DFT results

beta-Ga<sub>2</sub>O<sub>3</sub>(100) in C2/m, 11.9 Å film / LDA / VBM depth below vacuum: 7.36 eV
yttrium niobium oxide YNbO<sub>4</sub> in P2/c, (001) surface, 5.3 Å film / PBE0@PBE / VBM depth below vacuum: 8.87 eV
wurtzite CuCl in P63mc, (11-20) surface, 5.7 Å film / PW91 / VBM depth below vacuum: 5.56 eV
rock-salt CsCl in Fm-3m, (001) surface, 13.8 Å film / GGA-PBE / VBM depth below vacuum: 5.79 eV [observed: CsCl (Pm-3m): ionisation energy 7.71 eV (photoelectric threshold)]
GaN, (10-10) film, about 14 Å thick / GGA-PBEsol / VBM depth below vacuum: 5.75 eV
sodium tantalum niobium oxide Na<sub>2</sub>TaNbO<sub>6</sub> in R-3, (11-20) surface, 5.5 Å film / GGA-PBE / VBM depth below vacuum: 5.95 eV
scandium aluminum nitride Sc<sub>4</sub>AlN<sub>5</sub> in Immm, (010) surface, 4.4 Å film / r²SCAN / VBM depth below vacuum: 3.63 eV
In2O3 in Pbcn, (010) surface, 5.5 Å film / r2SCAN+D3(BJ)-ATM / VBM depth below vacuum: 6.49 eV [observed: In2O3 (Ia-3): ionisation energy 8.15 eV]
Ga<sub>3</sub>PSb<sub>2</sub>(100) in I-4m2, 6.3 Å film / r2SCAN+D3(BJ) / VBM depth below vacuum: 4.82 eV
Al2GaAs3 in P3m1, (11-20) surface, 4.0 Å film / PBE0@PBE / VBM depth below vacuum: 6.25 eV
YAlO3 in R-3c, (11-20) surface, 5.3 Å film / HSE06@PBE / VBM depth below vacuum: 7.52 eV
titanium oxide TiO<sub>2</sub> in Pnma, (001) surface, 18.1 Å film / GGA-PBEsol / VBM depth below vacuum: 6.65 eV [observed: TiO2 (P42/mnm): ionisation energy 7.36 eV (single crystal, (001) face, photoelectron spectroscopy)]
ScNbN2Br2 in Pmm2, sheet, 1 layer / HSE06 (remark: doubtful) / VBM depth below vacuum: 7.61 eV
vanadium molybdenum oxide V<sub>2</sub>MoO<sub>8</sub>, freestanding sheet / r2SCAN+D3(BJ) (remark: doubtful) / VBM depth below vacuum: 8.74 eV
HfZr<sub>3</sub>Se<sub>4</sub>Te<sub>4</sub>, freestanding sheet / HSE06 / VBM depth below vacuum: 5.04 eV
yttrium oxide Y<sub>2</sub>O<sub>3</sub> in R-3c, (0001) surface, 5.0 Å film / LDA / VBM depth below vacuum: 3.64 eV
Pb<sub>4</sub>SnS<sub>2</sub>Te<sub>3</sub>(11-20) in R-3m, 8.8 Å film / r²SCAN / VBM depth below vacuum: 4.80 eV
rhombohedral GeSe in R3m, (11-20) surface, 15.7 Å film / TPSS / VBM depth below vacuum: 4.76 eV [observed: GeSe (orthorhombic (GeS-type, Pnma)): ionisation energy 5.47 eV (photoemission)]
hafnium tin oxide HfSnO<sub>4</sub> in Cmmm, (010) surface, 6.9 Å film / GGA-PBEsol / VBM depth below vacuum: 7.46 eV
trirutile MgTa<sub>2</sub>O<sub>6</sub>(001), 13.8 Å film / GGA-PBE / VBM depth below vacuum: 7.28 eV
hexagonal Y2O2S in P-3m1, (11-20) surface, 7.6 Å film / HSE06@PBE / VBM depth below vacuum: 5.33 eV
Ga<sub>3</sub>NAs<sub>2</sub>(100) in Imm2, 7.6 Å film / r²SCAN / VBM depth below vacuum: 5.46 eV
SnPtS4 in P2/m, sheet, 3 layers / HSE06@PBE / VBM depth below vacuum: 6.52 eV
CdZn<sub>4</sub>SSe<sub>4</sub>(100) in Imm2, 8.0 Å film / GGA-PBEsol / VBM depth below vacuum: 5.78 eV
Al<sub>2</sub>CS(11-20) in R3m, 6.9 Å film / HSE06 / VBM depth below vacuum: 5.32 eV
Al<sub>2</sub>Si<sub>2</sub>O<sub>7</sub>(001) in C2/c, 4.4 Å film / GGA-PBE / VBM depth below vacuum: 6.10 eV
In<sub>2</sub>SeS in Cm, freestanding sheet, 1 layer / PBE+D3(BJ) (remark: doubtful) / VBM depth below vacuum: 6.21 eV
CuPt-ordered In<sub>2</sub>AsSb(11-20), 4.5 Å film / GGA-PBEsol / VBM depth below vacuum: 4.96 eV
BiSbSeTe<sub>2</sub> in R3m, freestanding sheet, 1 layer / PBEsol+D3(BJ) (remark: doubtful) / VBM depth below vacuum: 5.14 eV
β-Li<sub>2</sub>SO<sub>4</sub>(001) in P2<sub>1</sub>/c, 7.9 Å film / GGA-PBE / VBM depth below vacuum: 7.08 eV
Si(001) in Ia-3, 10.0 Å film, hydrogen-capped / HSE03 / VBM depth below vacuum: 4.54 eV
In2Al2N3P in Cm, (010) surface, 7.0 Å film / GGA-PBEsol / VBM depth below vacuum: 5.48 eV